Simulation summary

Crystal & Symmetry & Case & Theory & Volume [Å³/atom] & experimental value \\
\hline
trigonal Ga$_{3}$InP$_{4}$ & P3m1 & -1.2% isotropic strain within the (10$\bar{1}$0) plane & DFT (PBEsol) & 21.0 & - \\
tetragonal HgLiFrS$_{2}$ & I$\bar{4}$m2 & - & PET-MAD-S 1.6+D3(BJ) (machine-learned potential) & 26.8 & - \\
GeSi5 & I-4m2 & -0.8% uniaxial strain along [001] & PET-OMat-S (machine-learned potential) & 20.8 & - \\
orthorhombic NaRb$_{2}$CsF$_{4}$ & Imm2 & - & PET-MAD-S 1.6 (machine-learned potential) & 21.5 & - \\
monoclinic Nb$_{2}$NiO$_{6}$ & C2/m & - & DFT (r2SCAN) & 12.1 & Nb2NiO6 (Pbcn): volume 11.16 Å³/atom (diffraction) \\
rhombohedral Hg$_{3}$Cd$_{2}$Te$_{5}$ & R3m & -1% isotropic strain within the (0001) plane & DFT (PBEsol) & 34.0 & - \\
rhombohedral CuAgBa$_{2}$ & R3m & -2% isotropic strain within the (11$\bar{2}$0) plane & DFT-LDA & 32.8 & - \\
hexagonal CrN & P6$_{3}$mc & - & MACE-MPA-0 (machine-learned potential) & 8.2 & CrN (Fm-3m): volume 8.92 Å³/atom (diffraction) \\
tetragonal Al$_{3}$Mn$_{2}$ & I4/mmm & - & DFT (PBEsol) & 12.7 & - \\
monoclinic HgZn$_{2}$CdSeTe$_{3}$ & Cm & +1% isotropic strain within the (001) plane & Stillinger-Weber (force field) & 29.7 & - \\
Cu3Au-type Cu$_{3}$Pd & - & at p = 3 GPa & DFT (PBEsol) & 12.1 & Cu3Pd (Pm-3m) at ambient pressure: volume 12.56 Å³/atom (diffraction) \\
tetragonal Sn$_{3}$Si$_{7}$ & I$\bar{4}$m2 & at p = 1.5 GPa & hybrid DFT (HSE06) & 23.5 & - \\
MgZn2Se2Te & P3m1 & - & rMS-RPBEl & 26.7 & - \\
trigonal Zr$_{2}$SSe$_{2}$Te & P3m1 & - & optB86b-vdW & 26.0 & - \\
tetragonal W$_{3}$MoS$_{12}$ & P4 & - & r2SCAN+D3(BJ) & 23.9 & - \\
monoclinic InLi$_{5}$O$_{4}$ & C2/m & - & DFT (PBEsol) & 10.6 & - \\
rhombohedral Al$_{2}$ScCNO & R$\bar{3}$m & uniaxial [11$\bar{2}$0] strain of +3% & DFT (r2SCAN) & 11.3 & - \\
Pt2Cu5Ni & I4/mmm & - & MACE-MPA-0 (machine-learned potential) & 12.8 & - \\
orthorhombic La$_{4}$O$_{4}$TeS & Cmmm & +1.6% isotropic strain within the (100) plane & DFT (r2SCAN) & 21.7 & - \\
monoclinic BiYK$_{2}$S$_{4}$ & P2/m & uniaxial [100] strain of +0.75% & HISS+SOC & 26.5 & - \\
monoclinic BiCaO$_{2}$Cl & P2$_{1}$/m & - & DFT-LDA & 18.9 & - \\
tetragonal GaIn$_{3}$N$_{4}$ & I$\bar{4}$2m & - & PET-MAD-S 1.6 (machine-learned potential) & 14.4 & - \\
orthorhombic NbZrB$_{4}$ & Pmma & 2:2 superlattice & SCAN & 9.8 & - \\
monoclinic H$_{4}$FeO$_{2}$Br$_{2}$ & C2/m & - & LDA+U & 12.4 & - \\
trigonal Ni$_{2}$LaMgP$_{2}$ & P$\bar{3}$m1 & -0.5% isotropic strain within the (11$\bar{2}$0) plane & DFT (PBEsol) & 15.5 & - \\
rhombohedral Ge$_{3}$Si$_{4}$ & R$\bar{3}$m & - & PET-MAD-S 1.6 (machine-learned potential) & 21.2 & - \\
Rb5NaC2O6F2 & Pm & - & DFT (r2SCAN) & 18.1 & - \\
triclinic WMo$_{3}$O$_{12}$ & P1 & -3% isotropic strain within the (001) plane & r2SCAN+SOC & 12.7 & - \\
tetragonal ZnGa$_{6}$La & P4/mmm & - & PET-MAD-S 1.6 (machine-learned potential) & 19.3 & - \\
tetragonal CaGe$_{2}$Ir$_{2}$ & I4/mmm & - & DFT (r2SCAN) & 18.5 & - \\
GaAl2As3 & P3m1 & -2% biaxial strain in the (10-10) plane & DFT (r2SCAN) & 22.2 & - \\
orthorhombic ZnMg$_{3}$O$_{4}$ & Cmmm & - & DFT (r2SCAN) & 9.4 & - \\